formula & symmetry & case & functional & remark & result & measured \\
\hline
rhombohedral Cs$_{4}$HfSnCl$_{12}$ & R$\bar{3}$m, #166 & - & HSE06@PBE & - & computed minimum direct band gap 4.347 eV & - \\
trigonal TiSeTe & P3m1, #156 & - & PBE+D3(BJ) & - & B$_{0}$ 39 GPa & - \\
rhombohedral CaCN$_{2}$ & R$\bar{3}$m, #166 & +1% (0001) biaxial strain, out-of-plane dimension fixed & PBEsol & - & static k value 8.3 & - \\
SnSiO4 & Cmmm & - & PBE & - & computed minimum direct band gap 2.192 eV & - \\
hexagonal SbVSe$_{4}$ & P$\bar{6}$m2, #187 & ↑↓↑↓ spin stacking of (10$\bar{1}$0) planes & PBE+D3(BJ) & - & mass density 6.136 g cm⁻³; ⟨d$_{NN}$⟩ 2.646 Å & - \\
CdGeSb₂Te₅ & P3m1 & -2.25% (0001) biaxial strain & rev-vdW-DF2 & - & mean atomic volume 29.7 A^3/atom & - \\
trigonal In$_{5}$GaN$_{4}$As$_{2}$ & P31m, #157 & - & SevenNet-0 (machine-learned potential) & - & lowest optical phonon frequency at Γ (imaginary shown as negative) 51.30 cm-1 & - \\
cubic CaTiO3 & Pm-3m & at 8 GPa & LDA & - & mean atomic volume 10.7 A^3/atom & CaTiO3 (Pnma) at ambient pressure: volume 11.18 Å³/atom (298 K, diffraction) \\
zinc-blende ZnS & F-43m & +2.4% uniaxial strain along [111], other dimensions held & HSE06 & - & computed E$_{gap}$ 2.99 eV & unstrained ZnS (zincblende, F-43m): band gap 3.7 eV (300 K) \\
rhombohedral ordered In$_{0.5}$Al$_{1.5}$O$_{3}$ & R$\bar{3}$, #148 & - & MACE-MPA-0+D3(BJ) (machine-learned potential) & without LO-TO splitting & highest-frequency Γ mode without LO–TO splitting 680 cm-1 & - \\
tetragonal ordered Mg$_{0.5}$Zn$_{0.5}$Te & P$\bar{4}$m2, #115 & biaxial ε$_{∥}$ = +0.8%, (110) plane & PBE & - & lattice constant a 4.469 Å; c-axis length 6.440 Å; mass density 4.453 g cm⁻³; ⟨d$_{NN}$⟩ 2.729 Å; shortest Mg–neighbor distance in the first coordination shell 2.808 Å; maximum distance from Mg to its first-shell neighbors 2.808 Å & - \\
rhombohedral ordered Mg$_{0.5}$Hg$_{0.5}$S & R3m, #160 & - & LDA & - & mean atomic volume 23.3 A^3/atom & - \\
LaYSc2O6 & Cm & +2.25% uniaxial strain along [100] & GW (G0W0 from PBE) & - & computed E$_{gap}$ 5.03 eV & - \\
tetragonal LaAgTa$_{2}$O$_{7}$ & I$\bar{4}$m2, #119 & uniaxially strained by -1% along [110] & optB88-vdW & - & effective mass of electrons 0.51 mₑ & - \\
MoTe$_{2}$ & - & sheet & PBEsol & doubtful & effective mass of electrons 0.58 mₑ & - \\
trigonal ordered SnS$_{1.8}$Se$_{0.2}$ & P3m1, #156 & - & HSE06@PBE & - & computed minimum direct band gap 1.929 eV & - \\
RuOCl$_{2}$ & - & sheet, under an in-plane biaxial strain of +1% & PBEsol & - & electronic DOS in a window of about ±0.2 eV centered on the Fermi energy 0.271 states/eV per atom & - \\
rhombohedral Sn$_{2}$C$_{3}$ & R3m, #160 & - & PBEsol & - & mass density 6.490 g cm⁻³; ⟨d$_{NN}$⟩ 1.938 Å; lattice constant a 3.116 Å; c-axis length 49.93 Å; mean first-shell distance at the Sn site 2.106 Å & - \\
orthorhombic IrNiSi$_{2}$ & Pmm2, #25 & - & rSCAN & - & mean atomic volume 12.5 A^3/atom & - \\
monoclinic LiNbO$_{3}$ & C2/m, #12 & biaxial ε$_{∥}$ = -0.5%, (001) plane & HSE06@PBE & - & computed minimum direct band gap 5.586 eV & unstrained LiNbO3 (R3c): smallest direct gap 4.0 eV (single crystal, 298 K, direct transition) \\
NaBiO2 & C2/m & - & PBE & - & hole eff. mass (directional harmonic avg.) 4.700 mₑ; ΔE relative to P4mm -49.57 meV/atom & - \\
MnSnO3 & R3c & - & rigid-ion Morse (force field) & - & shear modulus (VRH average) 90.31 GPa; Hill-averaged Young's modulus 229.4 GPa & - \\
trigonal MgZn$_{4}$CoO$_{6}$ & P3m1, #156 & - & PBE & not the ground state & magnetization M 0.25 μ_B/atom & - \\
trigonal Bi$_{3}$Te$_{2}$Se & P3m1, #156 & -4.5% [1$\bar{1}$00] uniaxial strain, lateral dimensions fixed & GFN1-xTB (tight binding) & - & strain energy 24.82 meV/atom; σ (uniaxial, tension positive) -6.411 GPa & - \\
BiMnO3 & C2/m & - & rev-vdW-DF2 & - & magnetization M 0.00 μ_B/atom & BiMnO3 (C2/c): net moment 0.78 μB/atom (at 5 K) \\
tetragonal CsBrF & I4/mmm, #139 & - & B3LYP & - & computed minimum direct band gap 4.327 eV & - \\
anatase HfO$_{2}$ & I4$_{1}$/amd, #141 & at 9 GPa & HSE06@PBE & - & computed E$_{gap}$ 6.30 eV & HfO2 (phase not stated) at ambient pressure: band gap 5.8 eV (approximate value) \\
trigonal CSi$_{3}$O$_{8}$ & P3m1, #156 & - & PBE & - & formation enthalpy -2.19 eV per atom & - \\
BiSbTe3 & Cm & - & LDA & doubtful: it includes the strain energy of another functional's geometry & formation enthalpy -0.11 eV per atom & - \\
HfTiSi4 & Amm2 & +2.4% uniaxial strain along [100] & PET-OMat-S (machine-learned potential) & - & strain energy 5.442 meV/atom; σ (uniaxial, tension positive) 4.623 GPa & - \\
orthorhombic AgCuO & Cmme, #67 & - & PBE+U & doubtful: it relaxed to a cell whose proportions differ from the given one's by over 8% & computed E$_{gap}$ 0.34 eV & - \\
monoclinic Ga$_{2}$Al$_{4}$As$_{3}$Sb$_{3}$ & Cm, #8 & - & PBEsol & - & formation enthalpy -0.23 eV per atom & - \\